When SrCaRh4Sn4 in Cmmm (+3% uniaxial strain along [001], other dimensions held) is calculated with PBEsol (remark: without LO-TO splitting), the highest zone-center phonon frequency is 223 cm⁻¹. We ran LDA on hcp cobalt metal in P6<sub>3</sub>/mmc (remark: without LO-TO splitting) and found that its highest zone-center phonon frequency is 277 cm⁻¹. We ran r2SCAN on chalcopyrite cadmium silicon diphosphide (+2.4% uniaxial strain along [110]) (remark: without LO-TO splitting) and found that its highest zone-center phonon frequency is 476 cm⁻¹. We ran PBEsol on MgLu<sub>2</sub>HfO<sub>6</sub> in R-3 (remark: without LO-TO splitting) and found that its highest zone-center phonon frequency is 665 cm⁻¹. When In2Al2PSb3 in P3m1 is calculated with r2SCAN (remark: without LO-TO splitting), the highest zone-center phonon frequency is 410 cm⁻¹. When MgBeGeSiAs<sub>4</sub> in I-4 is calculated with SevenNet-0 (machine-learned potential) (remark: without LO-TO splitting), the highest zone-center phonon frequency is 432 cm⁻¹. When La<sub>2</sub>PdCuGe<sub>2</sub> in P-6m2 is calculated with HSE06 (remark: without LO-TO splitting), the highest zone-center phonon frequency is 220 cm⁻¹. When BaSrMo2O8 in Pm (-1.6% biaxial strain in the (100) plane) is calculated with HSE06 (remark: without LO-TO splitting), the highest zone-center phonon frequency is 959 cm⁻¹. In experiments on unstrained BaSrMo2O8 (alloy, I41/a), the highest zone-centre phonon is 892 cm⁻¹ (FT-Raman). We ran MACE-MPA-0 (machine-learned potential) on Zr<sub>4</sub>NiPd in I422 (remark: without LO-TO splitting) and found that its highest zone-center phonon frequency is 183 cm⁻¹. When InGa<sub>3</sub>P<sub>3</sub>As in R3m (-0.5% biaxial strain in the (0001) plane) is calculated with GFN1-xTB (tight binding) (remark: without LO-TO splitting), the highest zone-center phonon frequency is 346 cm⁻¹. We ran r2SCAN on CdZn<sub>7</sub>S<sub>4</sub>Se<sub>4</sub> in P3m1 (remark: without LO-TO splitting) and found that its highest zone-center phonon frequency is 333 cm⁻¹. When stannite Cu2ZnSiS4 in I-42m is calculated with vdW-DF2 (remark: without LO-TO splitting), the highest zone-center phonon frequency is 440 cm⁻¹. When magnesium gallium selenide (MgGa<sub>2</sub>Se<sub>4</sub>) in Fd-3m (on the lattice of MgSc2Se4) is calculated with HSE06 (remark: without LO-TO splitting), the highest zone-center phonon frequency is 243 cm⁻¹. We ran PET-OMat-S (machine-learned potential) on CsGaSbH in P3m1 (remark: without LO-TO splitting) and found that its highest zone-center phonon frequency is 1496 cm⁻¹. We ran r2SCAN on GeSiC in Imm2 (+3% uniaxial strain along [100], other dimensions held) (remark: without LO-TO splitting) and found that its highest zone-center phonon frequency is 661 cm⁻¹. When K<sub>2</sub>NaIrH<sub>6</sub> in Fm-3m (-0.8% biaxial strain in the (110) plane) is calculated with r2SCAN (remark: without LO-TO splitting), the highest zone-center phonon frequency is 2049 cm⁻¹. When SnGeBi<sub>2</sub>Te<sub>5</sub> in R3m (+2.4% uniaxial strain along [1-100]) is calculated with rVV10 (remark: without LO-TO splitting), the highest zone-center phonon frequency is 157 cm⁻¹. When tin sesquiselenide (Sn<sub>2</sub>Se<sub>3</sub>) in R-3m (on the lattice of Sn2Te3) is calculated with LDA (remark: without LO-TO splitting), the highest zone-center phonon frequency is 174 cm⁻¹. When MoCuAl<sub>4</sub> in P4/mmm is calculated with PBEsol (remark: without LO-TO splitting), the highest zone-center phonon frequency is 330 cm⁻¹. We ran PBEsol on Ga2MoSc2V in #115 (remark: without LO-TO splitting) and found that its highest zone-center phonon frequency is 268 cm⁻¹. When Pd<sub>4</sub>PtAg<sub>4</sub> in I4/mmm (-2% uniaxial strain along [001]) is calculated with PET-OMat-S (machine-learned potential) (remark: without LO-TO splitting), the highest zone-center phonon frequency is 166 cm⁻¹. We ran PET-OMat-S (machine-learned potential) on PtCo<sub>4</sub>Pd in P2/m (remark: without LO-TO splitting) and found that its highest zone-center phonon frequency is 283 cm⁻¹. When ordered In<sub>0.8</sub>Ga<sub>0.2</sub>N in I-4 is calculated with r2SCAN (remark: without LO-TO splitting), the highest zone-center phonon frequency is 614 cm⁻¹. When H<sub>4</sub>SnNCl<sub>3</sub> in R3 is calculated with MACE-MPA-0 (machine-learned potential) (remark: without LO-TO splitting), the highest zone-center phonon frequency is 3262 cm⁻¹. When NbZr<sub>4</sub>TiN<sub>6</sub> in P4mm is calculated with PBEsol (remark: without LO-TO splitting), the highest zone-center phonon frequency is 626 cm⁻¹. When AlBAs2 in R3m (at 20 GPa) is calculated with CHGNet 0.3.0 (machine-learned potential) (remark: doubtful: it relaxed to a cell whose proportions differ from the given one's by over 8%; without LO-TO splitting), the highest zone-center phonon frequency is 698 cm⁻¹. When BaPtZn<sub>2</sub>Si in I4mm is calculated with r2SCAN (remark: without LO-TO splitting), the highest zone-center phonon frequency is 300 cm⁻¹. When LaNi2Si in R-3m is calculated with r2SCAN (remark: without LO-TO splitting), the highest zone-center phonon frequency is 371 cm⁻¹. When ε-Ag<sub>3</sub>Sn (+1% biaxial strain in the (001) plane) is calculated with PBEsol (remark: without LO-TO splitting), the highest zone-center phonon frequency is 155 cm⁻¹. We ran SevenNet-0 (machine-learned potential) on YSc<sub>3</sub>Ag<sub>4</sub> in P4/mmm (remark: without LO-TO splitting) and found that its highest zone-center phonon frequency is 196 cm⁻¹. When W<sub>3</sub>Rh<sub>5</sub> in Amm2 is calculated with r2SCAN (remark: without LO-TO splitting), the highest zone-center phonon frequency is 246 cm⁻¹. We ran LDA on copper(I) dicyanamide (CuC<sub>2</sub>N<sub>3</sub>) in Cmcm (+2% biaxial strain in the (010) plane) (remark: doubtful: it relaxed to a cell whose proportions differ from the given one's by over 8%; without LO-TO splitting) and found that its highest zone-center phonon frequency is 2405 cm⁻¹. Experiment gives unstrained CuC2N3 (Cmcm) a highest zone-centre phonon of 2294 cm⁻¹ (powder, Raman and infrared spectroscopy).